DFT results

crystal  symmetry  case  functional  remark  result  measured
Nb2Mo2S5Se3  -  2D form, +1% equibiaxial in-plane strain  PW91  -  electronic density of states near the Fermi level (within about 0.2 eV) 0.538 states/eV per atom  -
Ni-Cu-Zn compound NiCu2Zn  No. 123  uniaxial [001] strain of +3%  PBE  -  electronic density of states near the Fermi level (within about 0.2 eV) 0.309 states/eV per atom; E(ε) − E(0) 3.925 meV atom⁻¹; σ (uniaxial, tension positive) 3.435 GPa  -
zirconium niobium nitride ZrNbN2  No. 187  -1% biaxial strain parallel to (0001)  WC+SOC  -  electronic density of states near the Fermi level (within about 0.2 eV) 0.345 states/eV per atom; mean Fermi velocity ⟨vF⟩ 4.441 10⁵ m/s  -
tungsten molybdenum nitride WMoN2  No. 164  -1% biaxial strain parallel to (0001)  PBE  -  electronic density of states near the Fermi level (within about 0.2 eV) 0.449 states/eV per atom; mean Fermi velocity ⟨vF⟩ 7.279 10⁵ m/s; E(ε) − E(0) 4.700 meV atom⁻¹; direction-averaged in-plane stress σip (positive for tension) -6.956 GPa  -
cadmium lead arsenide CdPbAs2  No. 115  under 8 GPa  PBEsol  -  electronic density of states near the Fermi level (within about 0.2 eV) 0.102 states/eV per atom  -
iron cobalt nickel boride Fe2CoNiB4  No. 6  +3% biaxial strain parallel to (010)  PBEsol  -  electronic density of states near the Fermi level (within about 0.2 eV) 0.438 states/eV per atom; spin polarisation of the electronic states near the Fermi level -45.04 %; maximum atom-resolved spin moment 0.877 μB; direction-averaged in-plane stress σip (positive for tension) 11.67 GPa  -
zirconium tantalum silicide ZrTaSi2  No. 25  -  PBE  -  electronic density of states near the Fermi level (within about 0.2 eV) 0.528 states/eV per atom; mean Fermi velocity ⟨vF⟩ 5.642 10⁵ m/s  -
Pd-Fe compound PdFe  No. 221  -  r²SCAN  not the ground state  electronic density of states near the Fermi level (within about 0.2 eV) 1.055 states/eV per atom; mean Fermi velocity ⟨vF⟩ 3.333 10⁵ m/s; spin polarisation of the electronic states near the Fermi level -76.44 %; maximum atom-resolved spin moment 3.304 μB  PdFe (P4/mmm): ordered moment 3.01 μB (powder, for Fe, neutron diffraction at room temperature)
titanium tantalum niobium nitride TiTaNb2N4  No. 123  under 3 GPa  optB86b-vdW  -  electronic density of states near the Fermi level (within about 0.2 eV) 0.471 states/eV per atom  -
Ru-Au-Ag compound RuAuAg2  No. 25  -  LAK  -  electronic density of states near the Fermi level (within about 0.2 eV) 0.612 states/eV per atom; mean Fermi velocity ⟨vF⟩ 4.142 10⁵ m/s  -
Ti-Mo-Re compound TiMoRe2  No. 225  -  PBE  -  electronic density of states near the Fermi level (within about 0.2 eV) 0.398 states/eV per atom; mean Fermi velocity ⟨vF⟩ 4.083 10⁵ m/s  -
Ni-Mn-Ga compound Ni2MnGa  No. 225  -  r²SCAN  -  electronic density of states near the Fermi level (within about 0.2 eV) 0.710 states/eV per atom; mean Fermi velocity ⟨vF⟩ 4.116 10⁵ m/s; spin polarisation of the electronic states near the Fermi level -50.66 %; maximum atom-resolved spin moment 3.659 μB  ordered moment 2.74 μB (L2_1, for Mn, extrapolated to 0 K, polarised neutron scattering)
GeSi3C3Sn  No. 160  uniaxial [1-100] strain of +1%  GFN1-xTB (tight binding)  -  electronic density of states near the Fermi level (within about 0.2 eV) 0.111 states/eV per atom  -
gallium germanide Ga3Ge2  No. 166  using the Sn3Ge2 cell parameters  r²SCAN+rVV10  doubtful: a control may not isolate what it is meant to, or may not be quite as described  electronic density of states near the Fermi level (within about 0.2 eV) 0.340 states/eV per atom  -
TiSnS2Se2  -  2D form  LDA  -  electronic density of states near the Fermi level (within about 0.2 eV) 0.204 states/eV per atom  -
EuGeN2  No. 156  +1% biaxial strain parallel to (0001)  PBEsol  doubtful  electronic density of states near the Fermi level (within about 0.2 eV) 0.904 states/eV per atom; spin polarisation of the electronic states near the Fermi level 86.88 %  -
SiGe  No. 194  -  r²SCAN  -  electronic density of states near the Fermi level (within about 0.2 eV) 0.323 states/eV per atom; mean Fermi velocity ⟨vF⟩ 12.23 10⁵ m/s; ΔE relative to the ZB phase 439.5 meV atom⁻¹  -
hexagonal close-packed metallic lead  -  -  PBEsol  -  electronic density of states near the Fermi level (within about 0.2 eV) 0.549 states/eV per atom; arithmetic mean of the Voigt and Reuss shear moduli 11.17 GPa; Young's modulus (Voigt–Reuss–Hill average) 31.03 GPa; elastic constant C11 70.83 GPa; elastic constant C12 43.33 GPa; elastic constant C13 33.83 GPa  Pb (Fm-3m): shear modulus 5.4 GPa, Young's modulus 16 GPa (thin rod)
indium gold antimonide In2AuSb3  No. 164  -  r²SCAN+SOC  -  electronic density of states near the Fermi level (within about 0.2 eV) 0.484 states/eV per atom  -
PbCdSTe  No. 123  under 1 GPa  revPBE  -  electronic density of states near the Fermi level (within about 0.2 eV) 0.139 states/eV per atom  -
Ta-Nb-Ir compound TaNbIr2  No. 123  -1.6% biaxial strain parallel to (001)  r²SCAN  -  electronic density of states near the Fermi level (within about 0.2 eV) 0.763 states/eV per atom; E(ε) − E(0) 11.93 meV atom⁻¹; direction-averaged in-plane stress σip (positive for tension) -7.254 GPa  -
ReSSe  -  2D form, using the WSSe cell parameters  LDA  -  electronic density of states near the Fermi level (within about 0.2 eV) 1.042 states/eV per atom  -
zirconium cadmium phosphide Zr2CdP2  No. 99  under 10 GPa  PBEsol  -  electronic density of states near the Fermi level (within about 0.2 eV) 0.590 states/eV per atom  -
TiAl2  Cmmm  -2.4% uniaxial strain along [100]  WC  -  electronic density of states near the Fermi level (within about 0.2 eV) 0.425 states/eV per atom  -
Ga3AlN3P  No. 8  -  PBEsol  -  electronic density of states near the Fermi level (within about 0.2 eV) 0.025 states/eV per atom  -
Ta-Ni-Ga compound TaNiGa2  No. 139  using the TaNiAl2 cell parameters  PBE  -  electronic density of states near the Fermi level (within about 0.2 eV) 1.136 states/eV per atom; mean Fermi velocity ⟨vF⟩ 2.327 10⁵ m/s; maximum atom-resolved spin moment 0.000 μB  -
Pt-In-Al compound PtInAl  No. 216  +2.4% biaxial strain parallel to (001)  PBEsol  -  electronic density of states near the Fermi level (within about 0.2 eV) 0.388 states/eV per atom; mean Fermi velocity ⟨vF⟩ 10.60 10⁵ m/s; E(ε) − E(0) 9.547 meV atom⁻¹; direction-averaged in-plane stress σip (positive for tension) 3.296 GPa  -
GePb5  P3m1  -  LDA  -  electronic density of states near the Fermi level (within about 0.2 eV) 0.268 states/eV per atom  -
hafnium zirconium titanium nitride HfZr2Ti2N5  No. 166  -2.4% biaxial strain parallel to (0001)  PBEsol  -  electronic density of states near the Fermi level (within about 0.2 eV) 0.367 states/eV per atom; E(ε) − E(0) 20.17 meV atom⁻¹; direction-averaged in-plane stress σip (positive for tension) -12.50 GPa  -
Rh-Pt-Al compound RhPtAl2  No. 123  (001)-plane biaxial strain: -2.25%, cell clamped out of plane  r²SCAN  -  electronic density of states near the Fermi level (within about 0.2 eV) 0.418 states/eV per atom; mean Fermi velocity ⟨vF⟩ 5.622 10⁵ m/s; E(ε) − E(0) 22.28 meV atom⁻¹; direction-averaged in-plane stress σip (positive for tension) -12.06 GPa  -
lanthanum scandium germanide La3ScGe3  No. 187  under 1.5 GPa  LAK  doubtful  electronic density of states near the Fermi level (within about 0.2 eV) 0.208 states/eV per atom  -
silver indium telluride (AgInTe2)  No. 123  -  r²SCAN  -  electronic density of states near the Fermi level (within about 0.2 eV) 0.437 states/eV per atom; mean Fermi velocity ⟨vF⟩ 7.750 10⁵ m/s; arithmetic mean of the Voigt and Reuss shear moduli 24.37 GPa; Young's modulus (Voigt–Reuss–Hill average) 63.89 GPa; E − E(I-42d) 141.8 meV atom⁻¹; Poisson's ratio (Hill) 0.311  -